First-principles data

La3Pd20Ge6 (Fm-3m); GGA-PBEsol; volume: 16.6 Å³ per atom
Rb2SnSi3O9 (P63/m); r²SCAN; volume: 14.3 Å³ per atom; vs experiment: volume 13.97 Å³/atom (diffraction)
Rb$_{10}$K$_9$In(N$_3$)$_{20}$ (P1, #1); r²SCAN+rVV10; volume: 16.9 Å³ per atom
Ta$_2$CS (P6$_3$/mmc, #194); r²SCAN; volume: 13.7 Å³ per atom
Hf3InN (Pm-3m); r²SCAN; volume: 17.6 Å³ per atom
RbNb$_{16}$Si$_4$Te$_{16}$ (P4/m, #83); r²SCAN+rVV10; volume: 28.3 Å³ per atom
TiTaO$_3$F$_3$ (Pnma, #62); r²SCAN+rVV10; volume: 14.3 Å³ per atom
ScGe (Cmcm); r²SCAN; volume: 20.3 Å³ per atom
aluminum tin fluoride (Al$_2$SnF$_8$) (P2/c, #13); r²SCAN; volume: 13.2 Å³ per atom
RbAc$_6$P$_5$Te$_2$ (P6$_3$/mmc, #194); HSE; volume: 34.1 Å³ per atom
barium zinc oxide (Ba$_4$Zn$_2$O) (P4/mmm, #123); r²SCAN; volume: 31.8 Å³ per atom
potassium magnesium chloride (K$_3$Mg$_2$Cl$_7$) (I4/mmm, #139); r²SCAN+rVV10; volume: 25.5 Å³ per atom